{"compound": "LaYO3", "space_group": "P-3m1, No. 164", "method": "PBEsol", "remark": "doubtful: it includes the strain energy of another functional's geometry", "E_f [eV per atom]": -3.52}
{"compound": "BAl3P2As2", "space_group": "P3m1, No. 156", "method": "PBEsol", "elastic stiffness c13 [GPa]": 44.48, "elastic stiffness c33 [GPa]": 207.1, "elastic stiffness c44 [GPa]": 36.82, "ν_VRH": 0.270, "empirically predicted hardness HV [GPa]": 7.164, "longitudinal wave velocity of the polycrystalline aggregate [km/s]": 6.806}
{"compound": "zinc-blende AlAs", "space_group": "F-43m", "system": "-0.5% biaxial strain in the (001) plane", "method": "GFN1-xTB (tight binding)", "atomic volume [Å³/atom]": 21.6, "lab value": "unstrained AlAs (F-43m): volume = 22.67 Å³/atom (diffraction)"}
{"compound": "cubic LaAlO3", "space_group": "Pm-3m, No. 221", "system": "under biaxial strain of -0.8% in the (001) plane", "method": "PBEsol", "remark": "doubtful", "direction-averaged hole mass mh (harmonic mean) [m_0]": 0.882}
{"compound": "TiZr2Al", "space_group": "R-3m, No. 166", "method": "r2SCAN", "density of states N(E) averaged over approximately EF ± 0.4 eV [states/eV per atom]": 0.647, "max. atomic spin moment ms [Bohr magnetons]": 1.516}
{"compound": "Cd2HgS2Se", "space_group": "P3m1", "system": "at 1 GPa", "method": "HSE06@PBE", "calculated lowest direct bandgap [eV]": 0.978}
{"compound": "SrRuO3", "space_group": "I4/mcm", "system": "+2% uniaxial strain along [001]", "method": "PBE", "density of states N(E) averaged over approximately EF ± 0.2 eV [states/eV per atom]": 0.435, "degree of spin polarisation around EF [%]": -33.91, "max. atomic spin moment ms [Bohr magnetons]": 1.335, "strain energy per atom [meV per atom]": 3.216, "uniaxial stress σ (positive in tension) [GPa]": 3.880, "lab value": "unstrained SrRuO3 (perovskite, Pnma): ordered moment = 1.4 μB (for Ru, neutron diffraction)"}
{"compound": "Mn6InGaN2", "space_group": "P4/mmm, No. 123", "system": "under biaxial strain of -4.5% in the (001) plane", "method": "PBEsol", "density of states N(E) averaged over approximately EF ± 0.2 eV [states/eV per atom]": 0.675, "degree of spin polarisation around EF [%]": -30.95, "max. atomic spin moment ms [Bohr magnetons]": 2.308, "strain energy per atom [meV per atom]": 80.82, "average in-plane normal stress (+ tensile, − compressive) [GPa]": -29.31}
{"compound": "BeHg3O4", "space_group": "I-42m", "method": "WC", "atomic volume [Å³/atom]": 13.9}
{"compound": "Li2SbOF5", "space_group": "P31", "method": "SevenNet-l3i5+D3(BJ) (machine-learned potential)", "bulk modulus [GPa]": 54}
{"compound": "ordered InP0.8As0.2", "space_group": "Imm2, No. 44", "system": "uniaxial [010] strain of +3%", "method": "PBE", "atomic volume [Å³/atom]": 27.4}
{"compound": "hcp Al", "space_group": "P63/mmc", "method": "r2SCAN+D3(BJ)", "atomic volume [Å³/atom]": 15.7, "lab value": "Al (Fm-3m): volume = 16.60 Å³/atom (diffraction)"}
{"compound": "cubic BaTiO3", "space_group": "Pm-3m, No. 221", "method": "PET-OMAD-S+D3(BJ) (machine-learned potential)", "VRH shear modulus G [GPa]": 117.4, "Hill-averaged Young's modulus [GPa]": 288.8, "elastic stiffness c11 [GPa]": 315.9, "elastic stiffness c12 [GPa]": 109.1, "elastic stiffness c44 [GPa]": 127.8, "lab value": "Young's modulus = 120 GPa (cubic, ceramic, above Tc), C11 = 214 GPa (cubic), C12 = 140 GPa (cubic), C44 = 108 GPa (cubic, single crystal, paraelectric phase); BaTiO3 (P4mm): shear modulus = 37 GPa (298 K)"}
{"compound": "CaHgSn2", "space_group": "P4/mmm", "method": "PET-OMat-S (machine-learned potential)", "atomic volume [Å³/atom]": 26.4}
{"compound": "YInAl2N4", "space_group": "P2/m, No. 10", "method": "PBEsol", "remark": "without LO-TO splitting", "highest optical phonon frequency at Γ [1/cm]": 642}
{"compound": "CoNiCuSn", "space_group": "P2_1/m, No. 11", "system": "uniaxial [001] strain of +0.75%", "method": "vdW-DF-cx", "total magnetic moment per atom [μB per atom]": 0.31}
{"compound": "HfAu2", "space_group": "I4/mmm, No. 139", "method": "PBE", "atomic volume [Å³/atom]": 18.8}
{"compound": "Sr2CdInBi4", "space_group": "I-4m2, No. 119", "method": "PET-OMAD-S (machine-learned potential)", "bulk modulus [GPa]": 35}
{"compound": "ZrTiSnSe6", "system": "sheet", "method": "HSE06", "electron affinity [eV]": 5.22}
{"compound": "Mn2AgZn", "space_group": "P4/mmm", "method": "PBE", "remark": "doubtful: it includes the strain energy of another functional's geometry", "E_f [eV per atom]": 0.18}
{"compound": "cubic Cs3AlF6", "space_group": "Fm-3m, No. 225", "method": "PBE", "atomic volume [Å³/atom]": 20.9, "lab value": "volume = 20.26 Å³/atom (diffraction)"}
{"compound": "ordered W0.125Mo0.875N", "space_group": "P2/m, No. 10", "method": "PBE", "shortest Mo nearest-neighbour distance [Å]": 2.171, "longest Mo–neighbour distance in the first coordination sphere [Å]": 2.195}
{"compound": "ordered Hf0.5Zr0.5O2", "space_group": "P-4m2, No. 115", "system": "under biaxial strain of +1% in the (001) plane", "method": "PBEsol", "calculated VBM–CBM gap [eV]": 4.01}
{"compound": "ordered AlSe0.5S0.5", "system": "2D slab", "method": "PBE", "remark": "doubtful", "average electron effective mass [m_0]": 0.53}